Simulation summary

Task: estimate the DFT (PBEsol) result for β-caesium tin bromide.
Answer: V/N 37.8 A^3/atom

Q: What does r2SCAN meta-GGA give for FeCo7Pt8 in No. 12?
A: The N(E) within ~0.4 eV of EF is 0.766 states/eV per atom, the spin polarisation of the electronic states near the Fermi level is -59.03 % and the largest on-site spin moment is 3.373 Bohr magnetons.

Q: What does r2SCAN meta-GGA give for a vanadium atom occupying a chromium lattice site in CrRu2Sn in No. 166 (substituted fraction x = 1/8)?
A: The a-axis lattice constant is 4.382 Å, the cell length c is 10.72 Å, the average nearest-neighbor distance at the 8-coordinate dopant site is 2.657 Å and the relative change in volume per atom is 0.189 %.

Q: What does HSE12s give for a platinum atom occupying a boron lattice site in cubic boron monoarsenide (substituted fraction x = 1/27)?
A: The calculated largest gap near EF is 0.234 eV and the calculated gap between the highest occupied and lowest unoccupied levels is 0.000 eV.
In the lab, undoped BAs (zincblende, F-43m) shows a band gap of 1.83 eV (single crystal, UV-Vis transmission).

Q: What does r2SCAN+rVV10 give for HfCrAl4 in No. 51?
A: The N(E) within ~0.4 eV of EF is 0.426 states/eV per atom, the spin polarisation of the electronic states near the Fermi level is -28.79 % and the largest on-site spin moment is 1.846 Bohr magnetons.

Q: What does r2SCAN meta-GGA give for Ca4PdAu2Ag (11-20) in No. 166 (5.0 Å thick layer)?
A: The N(E) within ~0.2 eV of EF is 0.511 states/eV per atom.

Task: estimate the r2SCAN meta-GGA result for V9Ir (100) in No. 12 (18.0 Å thick layer).
Answer: N(E) within ~0.2 eV of EF 1.213 states/eV per atom

Q: What does r2SCAN+rVV10 give for an arsenic atom occupying an oxygen lattice site (site 1 of 3) in brownmillerite C2A (x_As = 10%)?
A: The total magnetization of the cell is 1 Bohr magnetons and the largest on-site spin moment is 0.493 Bohr magnetons.

Q: What does DD-RSH-CAM give for potassium neodymium double tungstate in No. 12?
A: The largest on-site spin moment is 2.929 Bohr magnetons.

Task: estimate the r2SCAN meta-GGA result for a neutral indium monovacancy (site 2 of 7) in In7P2Sb5 in No. 1 (28-site supercell, all Δμ = 0 relative to the elemental phases).
Answer: defect formation energy 3.04 eV

Task: estimate the DFT (PBEsol) result for GaInAsSb in P2/m.
Answer: calculated energy band gap 0.00 eV

Task: estimate the r2SCAN meta-GGA result for Ge substituting for Sb in Y3Sb2S in P-3m1 (1 in 8).
Answer: a-axis lattice constant 4.231 Å, cell length c 10.30 Å, average nearest-neighbor distance at the 6-coordinate dopant site 2.909 Å and relative change in volume per atom -0.899 %

Task: estimate the r2SCAN meta-GGA result for Rh7In3 (110) in No. 12 (7.7 Å thick layer).
Answer: N(E) within ~0.2 eV of EF 1.000 states/eV per atom

Task: estimate the DFT (PBEsol) result for a chromium atom occupying a tungsten lattice site in WIrO4 in No. 65 (substituted fraction x = 1/4).
Answer: a-axis lattice constant 6.469 Å, cell parameter along the b axis 6.574 Å, cell length c 3.047 Å, average nearest-neighbor distance at the 6-coordinate dopant site 1.977 Å and relative change in volume per atom -1.761 %

Task: estimate the r2SCAN+rVV10 result for ZrNiCuSi2 (100) in No. 119 (7.4 Å thick layer).
Answer: N(E) within ~0.2 eV of EF 0.578 states/eV per atom

Task: estimate the HSE06 hybrid DFT result for In2V2O7 in No. 12.
Answer: largest on-site spin moment 0.882 Bohr magnetons